DFT results

PBEsol+SOC run on Hf4NiCu (P4/mmm) finished: density of electronic states g(E) within roughly 0.2 eV on either side of the Fermi level = 0.637 states/eV per atom
r²SCAN run on Mg4PtCuGe2 (P-6m2) finished: ρ_calc = 5.926 g/cm3, mean nearest-neighbour distance = 2.674 Å, cell length a = 4.346 Å, c lattice constant = 8.586 Å, ⟨d⟩ from the Cu site to its 11 NNs = 2.786 Å
LDA run on Ti2S2SeTe (P3m1) finished: E_form = -1.2 eV atom⁻¹
HSE run on Sr2Ag3In (Cm) finished: E_form = -0.3 eV atom⁻¹
HSE run on ScCoMnGe2 (F222) finished: density of electronic states g(E) within roughly 0.4 eV on either side of the Fermi level = 0.315 states/eV per atom, spin polarization near the Fermi level = -34.29 %, largest local spin magnetic moment μ_spin = 3.951 μ_B
PET-OMat-S (machine-learned potential) run on wurtzite BN, under uniaxial strain of +2.4% in the [1-100] direction finished: V/N = 6 Å³/atom; vs measured: unstrained BN (F-43m): volume 5.91 Å³/atom (diffraction)
r2SCAN-L run on Nb4GePN2 (P-6m2) finished: density of electronic states g(E) within roughly 0.2 eV on either side of the Fermi level = 0.501 states/eV per atom
SevenNet-0 (machine-learned potential) run on SrSiNb2O8 (C2/m) finished: lowest zone-center optical phonon frequency (negative if imaginary) = 70.47 cm^-1